{"formula": "(100)-oriented Li₂BaGa₂ surface", "sg": "I4/mmm", "case": "4.9 Å thick", "xc": "PBEsol", "theoretical bandgap energy [eV]": 0.0}
{"formula": "(111)-oriented Cs₂GeCl₆ surface", "sg": "Fm3̄m", "case": "5.9 Å thick", "xc": "HSE06", "ionization potential [eV]": 7.5}
{"formula": "Sn", "sg": "P6₃/mmc", "case": "Sb_Sn (site 1 of 2), dopant: Sb, 12.5%", "xc": "PW91", "density of states N(E) averaged over approximately EF ± 0.4 eV [states/eV per atom]": 0.342}
{"formula": "TiN", "sg": "I4/mmm", "case": "neutral N vacancy, under +3% of biaxial strain in the (001) plane, 32-atom cell, Ti-rich", "xc": "LDA", "remark": "doubtful: it includes the strain energy of another functional's geometry", "formation enthalpy [eV]": -1.0}
{"formula": "GaSe", "sg": "P-6m2", "case": "sheet, 1 layer", "xc": "rev-vdW-DF2", "ionization potential [eV]": 6.0, "lab value": "GaSe (P-6m2): ionisation energy 5.4 eV (ultraviolet photoemission in ultrahigh vacuum)"}
{"formula": "(112̄0)-oriented PbSnSTe surface", "sg": "R3m", "case": "6.5 Å thick", "xc": "r2SCAN+rVV10", "ionization potential [eV]": 4.5}
{"formula": "ordered Hf₀.₅Zr₀.₅S₃", "sg": "Pm", "case": "two-dimensional structure, 1L", "xc": "PBE+D3(BJ)", "remark": "doubtful", "ionization potential [eV]": 6.0}
{"formula": "(001)-oriented TlCl surface", "sg": "Fm3̄m", "case": "13.1 Å thick", "xc": "PBE", "E_vac − E_CBM [eV]": 2.5}
{"formula": "MnGa₄", "sg": "Im3̄m", "case": "neutral Gaᵢ, supercell of 30 atoms", "xc": "SCAN", "density of states N(E) averaged over approximately EF ± 0.4 eV [states/eV per atom]": 0.301, "DOS spin polarization near EF [%]": 3.66, "total spin moment per cell [μ_B]": 0.526, "largest atomic spin magnetic moment [μ_B]": 2.131}
{"formula": "TiBiRu₂O₆", "sg": "R3", "xc": "HSE06", "largest atomic spin magnetic moment [μ_B]": 0.701}
{"formula": "α-cristobalite SiO2", "sg": "P41212", "xc": "MACE-MPA-0 (machine-learned potential)", "volume [A^3/atom]": 16, "lab value": "volume 14.40 Å³/atom (338 K, diffraction)"}
{"formula": "ordered In₀.₅Ga₀.₅N", "sg": "C2/m", "xc": "PET-OMat-S (machine-learned potential)", "volume [A^3/atom]": 11}
{"formula": "CrSiTe₃", "case": "two-dimensional structure", "xc": "WC", "largest atomic spin magnetic moment [μ_B]": 2.880}
{"formula": "PdNi", "sg": "C2/m", "case": "neutral V_Pd (next to 10 Ni and 2 Pd), supercell of 24 atoms", "xc": "revPBE", "density of states N(E) averaged over approximately EF ± 0.4 eV [states/eV per atom]": 1.423, "DOS spin polarization near EF [%]": -61.87, "total spin moment per cell [μ_B]": 11.97, "largest atomic spin magnetic moment [μ_B]": 0.834}
{"formula": "Hf₃W₃C₅", "sg": "Cm", "xc": "PET-OMat-S (machine-learned potential)", "bulk modulus B0 [GPa]": 230}
{"formula": "AuCu3Sn4", "sg": "P2/m", "xc": "r2SCAN", "density of states N(E) averaged over approximately EF ± 0.4 eV [states/eV per atom]": 0.342}
{"formula": "(001)-oriented MnP-type ZrTe surface", "case": "14.0 Å thick", "xc": "PBE", "density of states N(E) averaged over approximately EF ± 0.2 eV [states/eV per atom]": 0.826}
{"formula": "KO4Cl", "case": "(001) film, about 7 Å thick, with Se for the outermost O", "xc": "HSE06@PBE", "E_vac − E_CBM [eV]": 4.1}
{"formula": "ZrPtS4", "sg": "P3m1", "case": "Cl substituting for S (site 2 of 4), 25% Cl", "xc": "r2SCAN", "theoretical largest gap near EF [eV]": 0.698, "theoretical energy gap between occupied and unoccupied states [eV]": 0.000}
{"formula": "Pb3SeTe2", "sg": "I4/mmm", "case": "(110) surface, 9.5 Å film", "xc": "PBE0@PBE", "E_vac − E_CBM [eV]": 3.3}
{"formula": "KAgTe", "sg": "P4/nmm", "xc": "HSE06", "theoretical bandgap energy [eV]": 1.6}
{"formula": "GaN", "case": "(10-10) film, about 14 Å thick", "xc": "PBEsol", "E_vac − E_CBM [eV]": 4.1}
{"formula": "(100)-oriented MgAg₃ surface", "sg": "I4/mmm", "case": "8.1 Å thick", "xc": "r2SCAN", "remark": "doubtful: it includes the strain energy of another functional's geometry", "surface energy σ [J m⁻²]": 1.0}
{"formula": "ScCo2Si2", "sg": "I4/mmm", "case": "(100) surface, 5.6 Å film", "xc": "PBEsol", "density of states N(E) averaged over approximately EF ± 0.2 eV [states/eV per atom]": 0.759}
{"formula": "ordered Sn₀.₂Si₀.₈C", "sg": "P3m1", "case": "Bi_Sn, 1 out of 4", "xc": "PET-OMat-S (machine-learned potential)", "ΔE_sub [eV]": 2.4}
{"formula": "(112̄0)-oriented ordered Sn₀.₅Ge₀.₅S₀.₅Se₀.₅ surface", "sg": "R3m", "case": "6.0 Å thick", "xc": "PBE", "remark": "doubtful: it includes the strain energy of another functional's geometry", "surface energy σ [J m⁻²]": 0.4}
{"formula": "Si₃CGe₂", "sg": "P3m1", "xc": "PBEsol", "unit-cell edge length a [Å]": 3.643, "cell parameter along the c axis [Å]": 9.113, "density [g cm⁻³]": 3.828, "mean nearest-neighbour distance [Å]": 2.152, "closest atom–atom distance [Å]": 1.904}
{"formula": "(100)-oriented ordered Sn₀.₂₅Si₀.₇₅ surface", "sg": "C2/m", "case": "9.9-Å-thick slab passivated with hydrogen", "xc": "r2SCAN", "theoretical bandgap energy [eV]": 1.2}
{"formula": "GaAlO3", "sg": "R3c", "xc": "PBE", "unit-cell edge length a [Å]": 4.937, "cell parameter along the c axis [Å]": 13.34, "density [g cm⁻³]": 5.120, "mean nearest-neighbour distance [Å]": 1.901, "closest atom–atom distance [Å]": 1.892}
{"formula": "(010)-oriented Cd₂HgSTe₂ surface", "sg": "Imm2", "case": "4.5 Å thick", "xc": "PBEsol", "ionization potential [eV]": 5.2}
{"formula": "(001)-oriented Sc₂InN₃ surface", "sg": "Immm", "case": "19.2 Å thick", "xc": "PBEsol", "theoretical bandgap energy [eV]": 0.4}
{"formula": "MoCrS₂Se₂", "sg": "P3m1", "case": "neutral V_Se (next to 3 Cr), 24-atom host supercell, chemical potentials taken from the elemental phases", "xc": "rev-vdW-DF2", "remark": "doubtful", "formation enthalpy [eV]": 1.9}